First-principles data

crystal & symmetry & case & method & remark & calculated min. direct gap [eV] & observed \\
\hline
SrCaHfSnO$_6$ & F$\bar{4}$3m & using the BaCaHfSnO$_6$ cell parameters & HSE06@PBE & - & 5.379 & - \\
ordered In$_{0.25}$Ga$_{0.75}$Te$_{0.5}$Se$_{0.5}$ & P3m1 & under biaxial strain of -1% in the (0001) plane & HSE06@PBE & - & 1.055 & - \\
ordered AlTe$_{0.375}$Se$_{0.375}$S$_{0.25}$ & P3m1 & - & HSE06@PBE & - & 1.922 & - \\
A-La$_2$O$_3$ & - & under biaxial strain of -1.5% in the (0001) plane & r2SCANh+D4 & - & 5.186 & La2O3 (C-form, Ia-3): optical gap 5.6 eV (film, onset of strong absorption, UV absorption edge) \\
ordered Sc$_{0.25}$Ga$_{0.25}$Al$_{0.5}$N & Cm & - & DFT-PBEsol & - & 3.248 & - \\
Ge2SbScTe5 & P3m1 & - & HSEsol & - & 0.628 & - \\
Tl2O & - & sheet, -3% biaxial strain in its plane & DFT-PBEsol & - & 0.545 & - \\
Ga$_6$P$_4$SbAs & Pm & under biaxial strain of -2.4% in the (001) plane & HSE06@PBE & - & 1.045 & - \\
In$_2$AlAs$_3$ & P3m1 & - & GW (G₀W₀@PBE) & - & 0.662 & - \\
Y$_4$AsO$_4$Cl & P2/m & uniaxial [010] strain of +1%, laterally clamped & DFT-PBE & - & 1.288 & - \\
SnZr2SiO8 & Cmm2 & - & DFT-PBE & - & 2.879 & - \\
ordered ZnS$_{0.5}$Se$_{0.25}$Te$_{0.25}$ & Pmm2 & under biaxial strain of -2% in the (010) plane & DFT-PBEsol & - & 1.052 & - \\
Hf$_2$ZrSSe$_5$ & P3m1 & under biaxial strain of +1.6% in the (0001) plane & GW (G₀W₀@PBE) & - & 1.698 & - \\
cubic HfO2 & Fm-3m & - & DFT-PBEsol & - & 3.633 & HfO2 (monoclinic, P21/c): smallest direct gap 5.61 eV (powder, 300 K, diffuse reflectance) \\
rhombohedral Al$_4$C$_3$ & R$\bar{3}$m & +1.6% biaxial strain in (0001), no Poisson relaxation & GLLB-SC & - & 3.317 & - \\
ordered Mg$_{0.4}$Zn$_{0.6}$O & Cm & uniaxial strain ∥ [100]: +0.5% & HSE06@PBE & - & 3.469 & Mg0.4Zn0.6O (alloy, wurtzite, P63mc): optical gap 4.35 eV (film, 298 K, direct-gap plot, excitonic edge, barrier layer, optical transmittance) \\
anatase TiO$_2$ & - & [110], [001] shear strain component = +1.5% & GW (G₀W₀@PBE) & - & 3.952 & unstrained TiO2 (anatase, I41/amd): smallest direct gap 3.5 eV \\
TiSiO$_4$ & P6$_3$ & using the GeSiO$_4$ cell parameters & rSCAN & - & 4.751 & - \\
phenacite-type Ge$_3$N$_4$ & - & +3% biaxial strain in (0001), no Poisson relaxation & WC & - & 0.939 & - \\
Al3P2As & P3m1 & - & GW (G₀W₀@PBE) & - & 3.129 & - \\
Rb2AgSb & Cmcm & -0.8% biaxial strain in the (100) plane & HSE06@PBE & - & 1.862 & - \\
Hf$_4$P$_2$TeSe$_3$Cl$_2$ & - & 2D form & HSE06@PBE & doubtful: the step to a band edge, which was taken from another method's bands, may not hold here & 0.309 & - \\
rutile ZnF$_2$ & P4$_2$/mnm & uniaxial strain ∥ [001]: +1.5% & PBE+D3 & - & 3.423 & unstrained ZnF2 (P42/mnm): band gap 7.0 eV \\
rock-salt CaO & - & under biaxial strain of +1% in the (001) plane & DFT-HSE06 & - & 5.736 & unstrained CaO (NaCl type, Fm-3m): smallest direct gap 6.88 eV (single crystal, 2 K, direct gap at X point) \\
BaAl$_2$HfO$_6$ & Imm2 & using the SrAl$_2$HfO$_6$ cell parameters & DFT-PBEsol & - & 3.732 & - \\
AlBAs$_2$ & P$\bar{4}$m2 & - & DFT-HSE06 & - & 1.444 & - \\
WMoSe4 & - & sheet & DFT-r2SCAN & doubtful: the gap is so narrow that the bands may be crossed or inverted & 0.086 & - \\
ordered SrTi$_{0.5}$Zr$_{0.5}$O$_3$ & P4/mmm & - & DFT-PBEsol & - & 2.497 & - \\
MgSn$_3$O$_4$ & P4mm & under 0.5 GPa pressure & DFT (LDA) & - & 1.744 & - \\
BaBi2Te4 & - & sheet & HSE03 & - & 1.796 & - \\
SrC2N2Se2 & C2/c & - & HSE06@PBE & - & 4.420 & - \\
CuAu-I Ga$_{0.5}$Al$_{0.5}$As & - & uniaxial strain ∥ [100]: -3% & HSE06@PBE & - & 1.790 & - \\